Simulation summary

When the (110) facet of β-NiMn (10.1 Å thick) is calculated with revPBE (remark: doubtful: it includes the strain energy of another functional's geometry), the specific surface energy is 1.80 J/m². When gold replacing zinc (site 3 of 3) in trigonal Mg₃Zn₃S₅Se (P3m1, No. 156) (site fraction 1/9) is calculated with PBEsol, the lattice parameter a is 3.915 angstrom, the lattice constant c is 19.45 angstrom, the ⟨d⟩ from the doped site to its 4 NNs is 2.514 angstrom and the relative change in volume per atom is 0.554 %. When the (010) facet of orthorhombic In₃P₂Sb (Imm2, No. 44) (12.9 Å thick) is calculated with PBE (remark: doubtful: it includes the strain energy of another functional's geometry), the specific surface energy is 0.58 J/m². We ran optB86b-vdW on Al substituting for Si (site 1 of 3) in SnGe2Si3N8 (Pm) (1 in 6) (remark: doubtful: the moment doesn't fit the electron count, so bands are partly filled on this k-mesh) and found that its total spin moment per cell is 0.803 Bohr magnetons and its largest atomic spin magnetic moment is 0.175 Bohr magnetons. When ScInN2 (C2/m) is calculated with PBEsol (remark: without LO-TO splitting), the highest-frequency Γ mode without LO–TO splitting is 582 1/cm. When Li substituting for Ag in L11 PtAg (R-3m) (12.5% Li) is calculated with r2SCAN, the near-Fermi-level density of states (DOS, window half-width ≈ 0.4 eV) is 0.398 states/eV per atom. When trigonal ScNi₂Al₃ (P3̄m1, No. 164) is calculated with PBEsol, the c-axis Drude plasma frequency is 4.961 eV, the orientation-averaged ρλ product is 11.04 10⁻¹⁶ Ω m², the in-plane ρλ product is 11.35 10⁻¹⁶ Ω m², the ρλ along the c-axis is 10.47 10⁻¹⁶ Ω m², the Poisson's ratio (Voigt–Reuss–Hill average) is 0.333 and the isotropic aggregate VP is 6.206 km s⁻¹. When the (100) facet of monoclinic zirconium titanate (C2/m, No. 12) (18.2 Å thick) is calculated with PBEsol, the calculated lowest direct band-gap energy E_dir is 3.141 eV. In the lab, bulk ZrTiO4 (alloy, Pbcn) shows a band gap of 3.65 eV (diffuse reflectance at room temperature). When a neutral oxygen vacancy (next to 1 Ge and 2 Ti) in orthorhombic GeTiO₄ (Cmmm, No. 65) (pure-element reservoirs, 24-atom supercell) is calculated with PBE (remark: doubtful: it includes the strain energy of another functional's geometry), the defect formation energy is 4.08 eV. When rhombohedral bismuth telluride (R3̄m, No. 166) is calculated with HSE06, the calculated E_gap is 0.62 eV. Measurements on Bi2Te3 (R-3m) find a band gap of 0.15 eV (tellurobismuthite). When the (001) facet of B20 manganese monosilicide (P2₁3, No. 198) (4.5 Å thick) is calculated with LDA (remark: doubtful: it includes the strain energy of another functional's geometry), the specific surface energy is 2.46 J/m². When phosphorus replacing silicon (site 1 of 5) in tetragonal CSi₉ (I4̄m2, No. 119) (site fraction 1/45) is calculated with PBEsol, the near-Fermi-level density of states (DOS, window half-width ≈ 0.4 eV) is 0.104 states/eV per atom. When monoclinic Hf₂TiVO₈ (Cm, No. 8) is calculated with PBE, the volume is 13.4 A^3/atom. When the (110) facet of cubic manganese (Fm3̄m, No. 225) (13.5 Å thick) is calculated with LDA (remark: doubtful), the work function φ is 4.66 eV. When Mn (I-43m) is measured, the work function is 3.83 eV (average of many determinations). We ran MACE-MPA-0 (machine-learned potential) on the (0001) facet of t-tellurium (13.9 Å thick) (remark: doubtful) and found that its specific surface energy is 0.27 J/m². We ran PBEsol+D3 on the (010) facet of orthorhombic GeSiO₄ (Cmmm, No. 65) (12.3 Å thick) (remark: doubtful: it includes the strain energy of another functional's geometry) and found that its specific surface energy is 1.43 J/m². When the (110) surface of C (Fd-3m) (11.4 Å film, hydrogen-capped) is calculated with r2SCAN+rVV10 (remark: doubtful: it includes the strain energy of another functional's geometry), the surface formation energy with respect to the bulk and H₂ molecules is -0.571 J/m². We ran PBE on orthorhombic Sn₂GeSiO₈ (Pmmm, No. 47) and found that its crystal density is 6.035 g/cm³, its ⟨dNN⟩ is 1.902 angstrom, its lattice parameter a is 3.035 angstrom, its cell parameter along the b axis is 6.424 angstrom, its lattice constant c is 6.579 angstrom and its mean bond length at the Ge site for 6-fold coordination is 1.918 angstrom. When the (100) facet of monoclinic CoNiSi₄ (C2/m, No. 12) (18.5 Å thick) is calculated with LDA, the work function φ is 5.05 eV. When the (112̄0) facet of hexagonal nickel(II) telluride (7.9 Å thick) is calculated with r2SCAN, the calculated E_gap is 0.00 eV. We ran PBEsol on a neutral Y vacancy in YAl2Ge2 (P-3m1) (30-atom cell) and found that its near-Fermi-level density of states (DOS, window half-width ≈ 0.4 eV) is 0.250 states/eV per atom. When a sheet of Bi3SbTe6 (Pm) (1 layer) is calculated with PBE+D3(BJ), the valence band maximum below the vacuum level is 5.22 eV. When tin replacing zirconium (next to 6 N) in trigonal HfZr₂CN₂ (P3m1, No. 156) (site fraction 1/8) is calculated with PET-OMat-S (machine-learned potential), the substitutional energy is 5.96 eV. We ran PBEsol on copper replacing cadmium in monoclinic MgCdZnO₃ (P2₁/m, No. 11) (site fraction 1/4) and found that its substitutional energy is 1.34 eV.